## YGaO3 (Imma)
SevenNet-0+D3(BJ) (machine-learned potential) results
bulk modulus: 174 GPa

## CaPd6Bi (Amm2)
SevenNet-l3i5 (machine-learned potential) results
bulk modulus: 119 GPa

## Hg4Se3S (P-43m)
DFT-PBEsol results
bulk modulus: 54 GPa

## RhBaRbF6 (F-43m)
PET-MAD-S 1.6 (machine-learned potential) results
bulk modulus: 44 GPa

## RuW5Ta6 (Immm)
DFT (r2SCAN) results
bulk modulus: 263 GPa

## gallium(III) telluride (Imm2)
CHGNet 0.3.0 (machine-learned potential) results
bulk modulus: 16 GPa

## AlPt2Ti (P4/mmm), using the TiCu2Al cell parameters
MACE-MPA-0 (machine-learned potential) results
bulk modulus: 345 GPa

## In6Al2P2Sb5As (Cm)
PET-OMAD-S (machine-learned potential) results
bulk modulus: 49 GPa

## CoY3C4 (C2/m), using the Ca3CoC4 cell parameters
DFT-PBEsol results
bulk modulus: 86 GPa

## PdCs2IClBr2 (Pm)
hybrid DFT (HSE06) results
bulk modulus: 8 GPa

## C14H8S2 (P2_1/c), using the C14H8Se2 cell parameters
r²SCAN+D3(BJ) results
bulk modulus: 7 GPa

## CoCs5SO2 (P4/mmm)
DFT-PBEsol results
bulk modulus: 22 GPa

## VAuS2 (R-3m)
PET-MAD-S 1.6 (machine-learned potential) results
bulk modulus: 96 GPa

## PtRuCr2 (Pmmm)
SevenNet-0 (machine-learned potential) results
bulk modulus: 249 GPa

## BiIn2S (P4/mmm)
DFT-PBEsol results
bulk modulus: 56 GPa

## Cr3Te4 (R-3), using the Mo3Te4 cell parameters
DFT-PBEsol results
bulk modulus: 18 GPa
expt.: Cr3Te4 (C2/m): bulk modulus = 43 GPa (powder, synchrotron XRD in diamond anvil cell to 30 GPa)

## Pt7W (Fm-3m)
DFT-PBEsol results
bulk modulus: 299 GPa

## Rh3Pt3Ti2 (R-3m)
PET-OMat-S (machine-learned potential) results
bulk modulus: 236 GPa

## Fe3Se3S (R-3m)
DFT (r2SCAN) results
bulk modulus: 51 GPa

## CoIrMnGe (F-43m)
DFT-PBEsol results
bulk modulus: 235 GPa

## Ga2ZnSr (Cmcm)
MACE-MPA-0 (machine-learned potential) results
bulk modulus: 39 GPa

## SrZrF6 (Fm-3m)
PET-OMat-S (machine-learned potential) results
bulk modulus: 48 GPa

## Ni3PtFe4 (C2/m)
EAM (force field) results
bulk modulus: 154 GPa

## barium zinc tungstate (Fm-3m)
MACE-MPA-0 (machine-learned potential) results
bulk modulus: 113 GPa